First-principles data

Q: What does HISS+SOC give for Sr<sub>2</sub>Hf<sub>3</sub>O<sub>8</sub> [No. 12] (under an applied pressure of 4.5 GPa)?
A: The calculated band gap is 6.80 eV.

Q: What does HSE06 give for SnHfSi<sub>2</sub>O<sub>8</sub> [No. 35]?
A: The lowest optical phonon at the zone centre (negative if imaginary) is 97.64 cm⁻¹.

Task: estimate the DD-RSH-CAM result for CsRbMg<sub>3</sub>SiAs<sub>4</sub> [No. 3] (strained +4.5% in shear between [010] and [100]).
Answer: calculated band gap 2.06 eV

Q: What does PBEsol give for La<sub>2</sub>Ag<sub>2</sub>O<sub>5</sub> [No. 12] (biaxially strained by -3% in the (100) plane)?
A: The lowest optical phonon at the zone centre (negative if imaginary) is 64.82 cm⁻¹.

Task: estimate the PET-OMat-S (machine-learned potential) result for Zr<sub>3</sub>IrCuNiAl<sub>3</sub> [No. 174].
Answer: lowest optical phonon at the zone centre (negative if imaginary) 119.2 cm⁻¹

Task: estimate the M11 result for GeSi<sub>2</sub> [No. 119] (under biaxial strain of -3% in the (001) plane, other dimensions fixed).
Answer: calculated band gap 4.58 eV

Task: estimate the MACE-MPA-0 (machine-learned potential) result for WVN [No. 156].
Answer: elastic constant C11 254.3 GPa, elastic constant C12 131.1 GPa, elastic constant C13 172.7 GPa, elastic constant C33 261.4 GPa and elastic constant C44 -3.53 GPa

Task: estimate the MS0 result for CrCuTe<sub>4</sub> [No. 10] (biaxially strained by +3% in the (100) plane).
Answer: density of states within about 0.2 eV of the Fermi level 0.259 states/eV per atom, spin polarisation near the Fermi level -28.31 % and largest spin moment on one atom 3.052 μB

Task: estimate the PBEsol result for Cs<sub>2</sub>RbIrO<sub>6</sub> [No. 225].
Answer: volume 18.9 Å³ per atom

Task: estimate the PBEsol result for CoMoN2 [P63/mmc].
Answer: formation energy -0.13 eV per atom

Task: estimate the PBEsol result for In6PAs5 [P-4m2].
Answer: elastic constant C44 35.79 GPa, Poisson's ratio (Hill average) 0.297, Vickers hardness (empirical estimate) 4.061 GPa, longitudinal speed of sound in a polycrystal 4.130 km/s, transverse speed of sound in a polycrystal 2.219 km/s and elastic Debye temperature 243.7 K

Q: What does LDA give for Ti<sub>2</sub>TaSb [No. 123] (lattice parameters set to Ti<sub>2</sub>TaBi values)?
A: The calculated band gap is 0.00 eV.

Q: What does PBEsol give for Be<sub>3</sub>ZnS<sub>2</sub>Se<sub>2</sub> [No. 160] (biaxially strained by -4.5% in the (0001) plane)?
A: The static dielectric constant is 8.1.

Q: What does PBEsol give for Zr3Pd4Bi4 [I-42m]?
A: The elastic Debye temperature is 232.6 K.

Task: estimate the r2SCAN result for NbGa3 [I4/mmm] (+1.6% uniaxial strain along [001]) (remark: without LO-TO splitting).
Answer: highest zone-center phonon 251 cm⁻¹

Task: estimate the r2SCAN result for Zn<sub>6</sub>Se<sub>5</sub>O [No. 6].
Answer: electron effective mass 0.12 electron masses

Task: estimate the r2SCAN result for GaAl7N4P4 [R3m].
Answer: formation energy -0.76 eV per atom

Q: What does PBEsol give for CaWO4 [P2/c] (-0.8% biaxial strain in the (100) plane)?
A: The volume is 12.6 Å³ per atom.
When unstrained CaWO4 (I41/a) is measured, the volume is 13.02 Å³/atom (298 K, diffraction).

Q: What does RPA@r2SCAN give for HfZrIr2As2 [P-4m2]?
A: The formation energy is -0.95 eV per atom.

Task: estimate the PET-MAD-S 1.6 (machine-learned potential) result for Mg<sub>4</sub>RhCu<sub>3</sub> [No. 123].
Answer: shear modulus (Hill average) 33.16 GPa, Young's modulus (Hill average) 88.03 GPa, elastic constant C11 159.5 GPa, elastic constant C12 19.82 GPa, elastic constant C13 75.74 GPa and elastic constant C33 103.1 GPa

Q: What does PBEsol give for stannite copper cadmium tin sulfide [No. 121] (under an applied pressure of 6 GPa) (remark: without LO-TO splitting)?
A: The highest zone-center phonon is 374 cm⁻¹.

Task: estimate the r2SCAN+D3(BJ) result for ZrSn2S3Se3 [P3m1] (-0.5% biaxial strain in the (0001) plane) (remark: without LO-TO splitting).
Answer: highest zone-center phonon 336 cm⁻¹

Task: estimate the HSE06 result for BaNa<sub>2</sub>Mg [No. 225].
Answer: lowest optical phonon at the zone centre (negative if imaginary) 88.24 cm⁻¹

Task: estimate the LDA result for Sc3Se2S [Immm] (-1% uniaxial strain along [001]).
Answer: density of states within about 0.2 eV of the Fermi level 0.492 states/eV per atom, energy relative to the unstrained cell 0.636 meV/atom and uniaxial stress, positive in tension -1.052 GPa